Q: What does r2SCAN give for BaPdSn3 in Fmm2?
A: The density of states within about 0.4 eV of the Fermi level is 0.381 states/eV per atom.

Q: What does PBEsol give for Na2Sb2Th in P-3m1?
A: The formation energy is -0.59 eV/atom.

Task: estimate the PBEsol result for GeV in Cm (pressurized to 3 GPa).
Answer: density of states within about 0.2 eV of the Fermi level 0.735 states/eV per atom

Task: estimate the LDA result for AlB8Cd3 in P6/mmm.
Answer: calculated band gap 0.00 eV

Task: estimate the LDA result for AlTiZn in P-6m2 (fixed TiZnGa cell) (remark: without LO-TO splitting).
Answer: highest zone-center phonon 399 cm-1

Task: estimate the LDA result for GaAl3N4 in C2/m.
Answer: calculated band gap 3.05 eV
As measured, Al0.75Ga0.25N (alloy, wurtzite, P63mc) has a band gap of 5.25 eV (film, 300 K, deep-UV photoluminescence).

Q: What does LDA+SOC give for L12 trinickel aluminide (+1% axial strain in the [001] direction)?
A: The magnetic moment is 0.14 μB/atom.
Experiment gives unstrained Ni3Al (Pm-3m) a saturation moment per atom of 0.0563 μB (magnetization measurement).

Task: estimate the r2SCAN result for AuCaP2Pd in I-4m2.
Answer: resistivity from phonons at 300 K (in the basal plane) 65.13 μΩ cm, resistivity from phonons at 300 K (along c) 40.77 μΩ cm, electron-phonon coupling constant λ 0.890 and electrons' mean free path at 300 K 3.810 nm